{"formula": "AgCuSn intermetallic", "sg": "I4/mmm, No. 139", "xc": "PET-OMAD-S (machine-learned potential)", "K_0 [GPa]": 88}
{"formula": "Ge4 Sn1 Te5", "sg": "I4/mmm, No. 139", "xc": "GGA-PBE", "atomic volume [Å3/atom]": 28.4}
{"formula": "NdAu2Ge2", "sg": "I4/mmm", "xc": "rSCAN", "remark": "doubtful: the run may have ended in a false, metastable or unconverged electronic or spin state", "density of states N(E) averaged over approximately E_F ± 0.2 eV [states/eV per atom]": 1.155, "spin polarisation near the Fermi level [%]": 75.04}
{"formula": "As2 Ni1 O6", "sg": "P-31m, No. 162", "case": "(0001) biaxial strain, ε = +1%", "xc": "PW91", "magnetic moment [μ_B/atom]": 0.22}
{"formula": "lead titanate (PbTiO3)", "sg": "Pm-3m, No. 221", "case": "fixed PbHfO3 cell", "xc": "GGA-PBEsol", "remark": "doubtful", "electron band mass [m0]": 0.76}
{"formula": "Mg3Hf2O7 (magnesium hafnium oxide)", "sg": "Cmc2_1, No. 36", "case": "ε_biax = +4.5% in the (001) plane, all other strains zero", "xc": "PBE0@PBE", "computed VBM–CBM gap [eV]": 5.98}
{"formula": "zinc-blende gallium antimonide", "case": "under uniaxial strain of +1.6% in the [001] direction, other dimensions fixed", "xc": "PET-OMat-S (machine-learned potential)", "remark": "without LO-TO splitting", "top zone-centre optical mode [cm⁻¹]": 207, "measured": "unstrained GaSb (zinc blende, F-43m): highest zone-centre phonon 225.6 cm⁻¹ (Raman scattering)"}
{"formula": "La4 P2 Te3", "sg": "P-6m2, No. 187", "xc": "GGA-PBE", "atomic volume [Å3/atom]": 35.7}